DFT results

PBE run on GaIn3N4 (space group Pm, No. 6) finished: V/N = 15 Å³ per atom
AM05 run on wurtzite gallium monoarsenide finished: bulk modulus K = 66 GPa; vs lab value: GaAs (cubic, F-43m): bulk modulus = 75 GPa
HSE06 run on Sn2LaKO6 (space group P4/mmm, No. 123), +2.4% equibiaxial strain in (001), other strain components zero finished: calculated Eg (direct) = 3.132 eV
LDA run on PtNi4Ge3 (space group Pm, No. 6) finished: mean density of states in a window of roughly ±0.2 eV centred on EF = 0.495 states/eV per atom
PBEsol run on SrZrO3 (space group P4/mbm) finished: relative energy vs. the Pm-3m polymorph = -36.01 meV per atom
LDA run on GeSc2Se2Te2 (space group Imm2, No. 44) finished: unit-cell edge length a = 5.536 Å, unit-cell parameter b = 5.631 Å, lattice constant c = 11.02 Å, crystallographic density Dx = 5.564 g/cm³, average nearest-neighbor distance = 2.669 Å, distance from tellurium to the closest atom in its first coordination shell = 2.773 Å
LDA run on InCu2La (space group Fm-3m, No. 225) finished: mean density of states in a window of roughly ±0.2 eV centred on EF = 0.378 states/eV per atom, avg. Fermi velocity vF = 5.402 10⁵ m/s
PBEsol run on BaPbSn2Se6 (space group P4/mmm) finished: crystallographic density Dx = 6.087 g/cm³, average nearest-neighbor distance = 2.826 Å, unit-cell edge length a = 5.211 Å, lattice constant c = 10.61 Å, Se-site bond length averaged over the 2 nearest neighbours = 2.658 Å
PBE run on Nb2LiAgO6 (space group R3, No. 146), lattice fixed to that of NaLiNb2O6 finished: average nearest-neighbor distance = 1.964 Å, Ag-site bond length averaged over the 6 nearest neighbours = 2.525 Å
optB88-vdW run on monoclinic TaBiBa2O6, (001)-plane biaxial strain: +0.5% finished: calculated Eg (direct) = 2.654 eV; vs lab value: TaBiBa2O6 (R-3): band gap = 3.2 eV (film, 40 nm, optical absorption)
PBE+D3(BJ) run on PtVS4 (space group P2/m, No. 10) finished: V/N = 17 Å³ per atom
r2SCAN run on MnFeCoNi5 (space group Pmm2) finished: mean density of states in a window of roughly ±0.2 eV centred on EF = 0.442 states/eV per atom, spin polarisation near the Fermi level = -34.31 %, largest local magnetic moment (spin contribution) = 3.511 μ_B
HSE06@PBE run on Ga2TeSe (space group P3m1, No. 156) finished: calculated band gap = 0.6 eV; vs lab value: GaTe0.5Se0.5 (alloy, monoclinic, C2/m): band gap = 1.8 eV (nanostructure, photoluminescence)
optB86b-vdW+U run on Fe2OSe (space group Cmmm, No. 65) finished: calculated band gap = 0.8 eV
r2SCAN run on VTiSr2O6 (space group P4/mmm, No. 123), shear strain of +1.5% between the [100] and [001] directions finished: mean density of states in a window of roughly ±0.2 eV centred on EF = 0.182 states/eV per atom, spin polarisation near the Fermi level = 99.47 %, largest local magnetic moment (spin contribution) = 0.982 μ_B, strain energy = 0.999 meV per atom, shearing stress (τ) = 1.831 GPa
MACE-MPA-0 (machine-learned potential) run on CuO (copper monoxide) (space group P42/mmc, No. 131), +3% equibiaxial strain in (001), other strain components zero finished: strain energy = 14.95 meV per atom, average in-plane stress (tensile positive) = 6.819 GPa